DFT results

Mg1 Zn5 (P6̄m2), lattice fixed to that of MgAl₅ | mBEEF | mean density of states in a window of roughly ±0.2 eV centred on EF: 0.283 states/eV per atom
Mg2 O4 Si1 (Cmc2₁), 15 GPa | r²SCAN | frequency of the lowest Γ-point optical mode (negative values denote imaginary frequencies): 115.7 cm⁻¹ | mean electronic dielectric constant ε∞: 3.041 | directionally averaged long-wavelength refractive index: 1.744 [measured: Mg2 O4 Si1 (forsterite) at ambient pressure: refractive index 1.67 (at 589 nm, single value for birefringent crystal)]
Ca1 Rh1 Si1 (P4/nmm) | PBEsol | mean density of states in a window of roughly ±0.2 eV centred on EF: 0.481 states/eV per atom | G_VRH: 51.44 GPa | Young's modulus (Voigt–Reuss–Hill average): 126.4 GPa | elastic constant C11: 179.4 GPa | elastic constant C12: 72.23 GPa | elastic constant C13: 45.88 GPa
rutile-type ZrO₂, 6 GPa | HSE06 | calculated min. direct gap: 5.247 eV [measured: ZrO2 (monoclinic, P21/c) at ambient pressure: smallest direct gap 5.3 eV (electron energy loss spectroscopy)]
Nb5Ru (P4/mmm), +1.6% uniaxial strain along [100] | HSE06 | calculated band gap: 0.00 eV
Pb3 S2 Se2 Sn1 (R3̄m) | MACE-MPA-0 (machine-learned potential) | heat of formation: -0.52 eV/atom
Cd1 Se2 Te2 Zn3 (R3m), uniaxial strain ∥ [112̄0]: +1.5% | HSE06 | frequency of the lowest Γ-point optical mode (negative values denote imaginary frequencies): 30.44 cm⁻¹
Be1 Cd1 Mg2 S4 (R3m) | PET-OMat-S (machine-learned potential) (remark: without LO-TO splitting) | highest optical phonon frequency at Γ: 609 cm⁻¹
SbPO4 (Cmcm) | HSE06 | heat of formation: -1.95 eV/atom
Ag1 Au1 Se2 Sr2 Te4 Y2 (Amm2) | r²SCAN+D3(BJ)-ATM | volume per atom: 28.4 Å³ per atom
Al1 As1 Ga1 Sb1 (P3m1), -3.6% (0001) biaxial strain, out-of-plane dimension fixed | r²SCAN | elastic strain energy: 37.16 meV per atom | mean biaxial stress (tension positive): -6.872 GPa
Ba3B2Hf3O12 (P-62m) | r²SCAN | frequency of the lowest Γ-point optical mode (negative values denote imaginary frequencies): 59.69 cm⁻¹ | mean electronic dielectric constant ε∞: 3.648 | directionally averaged long-wavelength refractive index: 1.910 | optical birefringence (extraordinary minus ordinary): 0.042
GaIn4AsN4 (Cm) | PET-OMat-S (machine-learned potential) | G_VRH: 47.55 GPa | Young's modulus (Voigt–Reuss–Hill average): 123.4 GPa | frequency of the highest optical mode at Γ in the computed cell: 567.8 cm⁻¹ | mixing enthalpy with respect to Imm2 GaIn₄N₅ and Imm2 GaIn₄As₅: 93.12 meV per atom | Poisson's ratio (Hill): 0.297 | empirically predicted hardness HV: 7.181 GPa
Ag2 In1 Ti1 (P4mm) | PET-OMAD-S (machine-learned potential) | frequency of the lowest Γ-point optical mode (negative values denote imaginary frequencies): 81.31 cm⁻¹
As1 Ga1 In1 N1 (P3m1) | PET-OMat-S (machine-learned potential) (remark: without LO-TO splitting) | highest optical phonon frequency at Γ: 556 cm⁻¹
Zr2RuRh (Fm-3m) | r²SCAN | total EPC strength λ: 0.680 | electronic mean free path at T = 300 K: 3.871 nm